DFT results

Crystal  Symmetry  System  Theory  Remark  Result  experiment
Bi1 Cs1 Na2  No. 59  under 1.5 GPa  PET-OMAD-S (machine-learned potential)  -  cell volume per atom 31.0 Å³ per atom  -
Ge1 S2 Sb2 Te2  No. 160  -  rVV10  -  theoretical band gap 0.00 eV  -
MgHg3Ir2Cu6  R3m  -  PBEsol  -  longitudinal wave velocity of the polycrystalline aggregate 4.011 km/s; transverse sound velocity v<sub>t</sub> of the polycrystalline aggregate 1.874 km/s; Debye temperature from elastic wave velocities 256.2 K  -
Al5 Ti3  No. 47  -  PBEsol  -  E<sub>f</sub> -0.42 eV/atom  -
Mn1 Pb2 Sc3  No. 164  -  HSE06  -  D(E) averaged from about 0.4 eV below to about 0.4 eV above E<sub>F</sub> 0.522 states/eV per atom; near-E<sub>F</sub> spin polarization -46.68 %; max. Γ phonon freq. (computed cell) 202.8 cm⁻¹; largest single-site spin moment (m<sub>max</sub>) 4.448 μB  -
ZnSiN2  P3m1  +0.75% uniaxial strain along [11-20]  DD-PBE0  -  theoretical band gap 2.07 eV  -
Al3 Cu1 Ni1 Ru1  No. 99  -  rev-vdW-DF2  -  cell volume per atom 12.9 Å³ per atom  -
CdS  I4/m  -  CAM-B3LYP  without LO-TO splitting  ω<sub>max</sub>(Γ) 346 cm⁻¹  CdS (F-43m): highest zone-centre phonon = 246 cm⁻¹ (film, 4.1 nm, 100 K, in situ resonant Raman)
ordered Sn<sub>0.125</sub>Ge<sub>0.125</sub>Si<sub>0.75</sub>  No. 111  (001) in-plane biaxial strain of -2.4%  GFN1-xTB (tight binding)  -  theoretical band gap 0.00 eV  -
C1 N2 Zr3  No. 189  -  PET-OMAD-S (machine-learned potential)  -  Hill shear modulus 83.15 GPa; polycrystalline Young's modulus (Hill) 220.4 GPa; c<sub>11</sub> 360.6 GPa; c<sub>12</sub> 130.1 GPa; c<sub>13</sub> 96.16 GPa; c<sub>33</sub> 545.8 GPa  -
Ni2 Si2 Yb1  No. 139  (100) in-plane biaxial strain of +0.75%  r2SCAN  -  lowest ω<sub>opt</sub>(Γ) (< 0 if imaginary) 128.4 cm⁻¹  -
Al2 In1 N5 Sc2  No. 12  -  r2SCAN  -  lattice parameter along the a axis 10.15 Å; b-axis length 3.107 Å; lattice parameter c 7.624 Å; crystal density 5.223 g/cm3; avg. NN distance r<sub>NN</sub> 2.095 Å; ∠(a, c) of the conventional cell 119.6 degrees  -